Na2GeO3 (space group Cmc21), +2.25% biaxial strain in the (001) plane by DFT-PBE -> volume 15 Å³ per atom; vs experiment: unstrained Na2GeO3 (Cmc21): volume 13.78 Å³/atom (diffraction)